HSE06+D3 run on ordered InSe0.875S0.125 (No. 160) finished: theoretical density = 5.218 g/cm³, avg. NN distance rNN = 2.611 Å, unit-cell parameter a = 8.030 Å, c-axis lattice parameter = 25.70 Å, average distance from S to its 3 nearest neighbors = 2.537 Å, average distance from Se to its 3 nearest neighbors = 2.639 Å
r2SCAN meta-GGA run on Sc2Zr6SO (Fm-3m) finished: theoretical density = 5.414 g/cm³, avg. NN distance rNN = 2.474 Å, unit-cell parameter a = 9.438 Å, average distance from O to its 6 nearest neighbors = 2.223 Å, average distance from S to its 6 nearest neighbors = 2.496 Å
r2SCAN meta-GGA run on SrMg3ZnO5 (Cm) finished: theoretical density = 4.498 g/cm³, avg. NN distance rNN = 2.101 Å, unit-cell parameter a = 10.06 Å, b = 3.067 Å, c-axis lattice parameter = 8.107 Å, β (conventional cell) = 115.4 °
DFT (PBEsol) run on Bi3SbO6 (No. 7) finished: theoretical density = 8.845 g/cm³, avg. NN distance rNN = 2.132 Å, unit-cell parameter a = 5.824 Å, b = 7.951 Å, c-axis lattice parameter = 7.491 Å, β (conventional cell) = 113.9 °
DFT (PBEsol) run on PbSnSi8Ge8C2 (No. 1) finished: theoretical density = 4.806 g/cm³, avg. NN distance rNN = 2.236 Å, unit-cell parameter a = 6.626 Å, b = 6.637 Å, c-axis lattice parameter = 10.22 Å, mean Sn NN distance = 2.223 Å
r2SCAN meta-GGA run on SnBaO3 (No. 62) finished: theoretical density = 5.520 g/cm³, avg. NN distance rNN = 2.097 Å, unit-cell parameter a = 13.72 Å, b = 4.205 Å, c-axis lattice parameter = 6.339 Å, average distance from Sn to its 4 nearest neighbors = 2.022 Å [experiment: SnBaO3 (cubic, Pm-3m): density 7.23 g/cm³ (calculated from lattice constant)]
r2SCAN meta-GGA run on In2GaPdIr2Ta3 (No. 38) finished: theoretical density = 14.69 g/cm³, avg. NN distance rNN = 2.699 Å, unit-cell parameter a = 2.944 Å, b = 13.21 Å, c-axis lattice parameter = 7.744 Å, average distance from In to its 12 nearest neighbors = 2.924 Å
DFT (PBEsol) run on Sn2Ag5CuSb2 (No. 6) finished: theoretical density = 8.941 g/cm³, avg. NN distance rNN = 2.771 Å, unit-cell parameter a = 5.716 Å, b = 4.233 Å, c-axis lattice parameter = 8.483 Å, β (conventional cell) = 101.3 °
r2SCAN meta-GGA run on AlMo2SiGe2 (No. 38) finished: theoretical density = 7.453 g/cm³, avg. NN distance rNN = 2.657 Å, average distance from Al to its 10 nearest neighbors = 2.694 Å, average distance from Si to its 10 nearest neighbors = 2.697 Å
r2SCAN meta-GGA run on In2Au4BiSb (Pmm2) finished: theoretical density = 11.84 g/cm³, avg. NN distance rNN = 2.846 Å, average distance from Bi to its 6 nearest neighbors = 2.954 Å, average distance from Sb to its 6 nearest neighbors = 2.859 Å
HSE06 hybrid DFT run on Au3RbSe2 (No. 164) finished: theoretical density = 7.209 g/cm³, c-axis lattice parameter = 5.674 Å, average distance from Au to its 2 nearest neighbors = 2.453 Å [experiment: c = 5.224 Å (single crystal, single-crystal diffraction)]
HSE06 hybrid DFT run on ordered MgGe0.5Sn0.25Si0.25N2 (No. 5) finished: theoretical density = 4.375 g/cm³, avg. NN distance rNN = 1.884 Å, unit-cell parameter a = 6.644 Å, b = 8.599 Å, c-axis lattice parameter = 6.660 Å, β (conventional cell) = 90.02 °
r2SCAN meta-GGA run on Sc4Ni3PtSe14 (R-3m) finished: theoretical density = 5.967 g/cm³, avg. NN distance rNN = 2.466 Å, unit-cell parameter a = 8.708 Å, c-axis lattice parameter = 21.06 Å, average distance from Ni to its 6 nearest neighbors = 2.402 Å, average distance from Pt to its 6 nearest neighbors = 2.500 Å
DFT (PBEsol) run on Al2AgCuCo (No. 63) finished: theoretical density = 6.765 g/cm³, avg. NN distance rNN = 2.636 Å, unit-cell parameter a = 3.837 Å, b = 18.95 Å, c-axis lattice parameter = 3.839 Å, average distance from Cu to its 12 nearest neighbors = 2.677 Å
r2SCAN meta-GGA run on Y10FeNiTe8 (P4/m) finished: theoretical density = 5.875 g/cm³, avg. NN distance rNN = 2.838 Å, unit-cell parameter a = 9.677 Å, c-axis lattice parameter = 6.110 Å, average distance from Ni to its 4 nearest neighbors = 2.640 Å, average distance from Fe to its 4 nearest neighbors = 2.529 Å
HSE06 hybrid DFT run on GaYN2 (No. 152) finished: theoretical density = 5.665 g/cm³, avg. NN distance rNN = 2.002 Å, unit-cell parameter a = 5.458 Å, c-axis lattice parameter = 6.361 Å, average distance from Y to its 4 nearest neighbors = 2.318 Å
r2SCAN meta-GGA run on TiZr2Sc6Mg6 (No. 69) finished: theoretical density = 3.111 g/cm³, avg. NN distance rNN = 3.107 Å, unit-cell parameter a = 4.548 Å, b = 13.74 Å, c-axis lattice parameter = 22.06 Å, average distance from Zr to its 12 nearest neighbors = 3.183 Å
HSE06 hybrid DFT run on K4CuAgSb2 (C2/m) finished: theoretical density = 3.493 g/cm³, avg. NN distance rNN = 3.081 Å, unit-cell parameter a = 8.197 Å, b = 10.56 Å, c-axis lattice parameter = 6.279 Å, β (conventional cell) = 91.56 °
r²SCAN+rVV10 run on SrGe2I6 (No. 12) finished: theoretical density = 4.677 g/cm³, avg. NN distance rNN = 3.029 Å, unit-cell parameter a = 18.61 Å, b = 4.380 Å, c-axis lattice parameter = 8.837 Å, β (conventional cell) = 101.4 °
HSE06 hybrid DFT run on ordered Cs0.75Rb0.25Se3 (No. 1) finished: theoretical density = 3.988 g/cm³, avg. NN distance rNN = 2.668 Å, unit-cell parameter a = 4.983 Å, b = 10.19 Å, c-axis lattice parameter = 11.82 Å, average distance from Cs to its 11 nearest neighbors = 3.943 Å
r2SCAN meta-GGA run on ordered Ta1.5Nb0.5Ru (No. 38) finished: theoretical density = 14.06 g/cm³, avg. NN distance rNN = 2.746 Å, unit-cell parameter a = 4.508 Å, b = 4.504 Å, c-axis lattice parameter = 9.745 Å, average distance from Ta to its 14 nearest neighbors = 2.965 Å
r2SCAN meta-GGA run on PbCo2La2Ge3Si2 (No. 5) finished: theoretical density = 7.574 g/cm³, avg. NN distance rNN = 2.469 Å, unit-cell parameter a = 6.226 Å, b = 9.898 Å, c-axis lattice parameter = 6.243 Å, β (conventional cell) = 92.06 °
r2SCAN meta-GGA run on PbSn3Ni8Yb4 (No. 123) finished: theoretical density = 10.48 g/cm³, avg. NN distance rNN = 2.680 Å, average distance from Sn to its 8 nearest neighbors = 2.647 Å, average distance from Pb to its 8 nearest neighbors = 2.799 Å
HSE06 hybrid DFT run on AlAgSTe (No. 9) finished: theoretical density = 4.759 g/cm³, avg. NN distance rNN = 2.437 Å, unit-cell parameter a = 8.568 Å, b = 8.590 Å, c-axis lattice parameter = 6.872 Å, β (conventional cell) = 125.6 °
r2SCAN meta-GGA run on BaSr3SnS5 (Cm) finished: theoretical density = 3.981 g/cm³, avg. NN distance rNN = 2.941 Å, unit-cell parameter a = 13.61 Å, b = 6.093 Å, c-axis lattice parameter = 9.621 Å, β (conventional cell) = 134.8 °
r2SCAN meta-GGA run on ordered Mg0.5Cd1.5Cu3Ga (No. 156) finished: theoretical density = 8.296 g/cm³, avg. NN distance rNN = 2.597 Å, unit-cell parameter a = 5.096 Å, c-axis lattice parameter = 7.852 Å, average distance from Mg to its 16 nearest neighbors = 2.957 Å, average distance from Cd to its 16 nearest neighbors = 2.963 Å
r2SCAN meta-GGA run on ordered LaAl0.75In0.25O (No. 107) finished: theoretical density = 4.933 g/cm³, avg. NN distance rNN = 2.564 Å, unit-cell parameter a = 5.677 Å, c-axis lattice parameter = 17.03 Å, average distance from In to its 4 nearest neighbors = 3.057 Å, average distance from Al to its 4 nearest neighbors = 2.991 Å
r2SCAN meta-GGA run on Al8Pt3Ru5 (No. 221) finished: theoretical density = 10.08 g/cm³, avg. NN distance rNN = 2.563 Å, unit-cell parameter a = 5.992 Å, average distance from Ru to its 8 nearest neighbors = 2.582 Å, average distance from Pt to its 8 nearest neighbors = 2.617 Å
r2SCAN meta-GGA run on Ga2BP2Sb (No. 22) finished: theoretical density = 4.733 g/cm³, avg. NN distance rNN = 2.278 Å, average distance from Sb to its 4 nearest neighbors = 2.543 Å
r2SCAN meta-GGA run on Cr5Mn3W4Ge2Si2 (No. 42) finished: theoretical density = 10.64 g/cm³, avg. NN distance rNN = 2.564 Å, unit-cell parameter a = 8.804 Å, b = 8.805 Å, c-axis lattice parameter = 10.96 Å, average distance from Mn to its 14 nearest neighbors = 2.765 Å
r2SCAN meta-GGA run on Ga6InP3NSb3 (No. 8) finished: theoretical density = 5.260 g/cm³, avg. NN distance rNN = 2.334 Å, unit-cell parameter a = 13.39 Å, b = 3.986 Å, c-axis lattice parameter = 11.95 Å, β (conventional cell) = 95.29 °
r2SCAN meta-GGA run on Au2Nb3Zr3 (No. 155) finished: theoretical density = 10.23 g/cm³, avg. NN distance rNN = 2.751 Å, unit-cell parameter a = 7.532 Å, c-axis lattice parameter = 9.379 Å, average distance from Nb to its 14 nearest neighbors = 3.107 Å, average distance from Zr to its 14 nearest neighbors = 3.120 Å